DFT results

crystal  symmetry  system  functional  result  experimental value
Pt2Al3  P-3m1  neutral Al vacancy (11-fold site), 30-atom cell  TPSS  D(E) averaged from about 0.4 eV below to about 0.4 eV above EF 0.262 states/eV per atom  -
4H-CdI2  P63mc  -  PBE+D3(BJ)  calculated E_gap 2.16 eV  band gap = 3.2 eV (an indirect gap, at an unstated temperature, by optical absorption, on a single crystal)
Pb4SnSe5  R-3m  (010) surface, 8.6 Å film  LAK  ionization energy 4.57 eV  -
CuPt-ordered InGaAs2  R3m  (11-20) surface, 4.2 Å film  HSEsol  calculated min. direct gap 2.364 eV  bulk Ga0.5In0.5As (alloy, F-43m): band gap = 0.75 eV
rhombohedral Mg₄AlSb(112̄0) slab  No. 166  film 4.7 angstroms in thickness  DFT-LDA  calculated min. direct gap 0.598 eV  -
TlBi  F-43m  (110) surface, 12.4 Å film  DFT-LDA  E_vac − EF 4.48 eV  -
rhombohedral Ba₂PCl(112̄0) slab  No. 166  film 6.8 angstroms in thickness  HSE06@PBE  CBM depth below vacuum 2.06 eV  -
tetragonal tungsten silicide(001) slab  -  film 3.9 angstroms in thickness  DFT-LDA  D(E) averaged from about 0.2 eV below to about 0.2 eV above EF 1.137 states/eV per atom  -
monoclinic InAl₆(100) slab  No. 12  film 14.2 angstroms in thickness  PET-OMAD-S (machine-learned potential)  surface formation energy 0.87 J/m²  -
trigonal SrMg₂Sb₂  No. 164  cadmium substituting for magnesium (Cd_Mg), 1/12 substitution  PBE+D3(BJ)  calculated widest band gap in the vicinity of the Fermi level 1.042 eV; calculated gap between the highest occupied and lowest unoccupied levels 1.042 eV  -
ilmenite-type zinc metatitanate(0001) slab  -  film 4.6 angstroms in thickness  DFT-LDA  ionization energy 6.15 eV  -
orthorhombic YAlSi(100) slab  No. 63  film 6.0 angstroms in thickness  GGA-PBEsol  D(E) averaged from about 0.2 eV below to about 0.2 eV above EF 0.464 states/eV per atom  -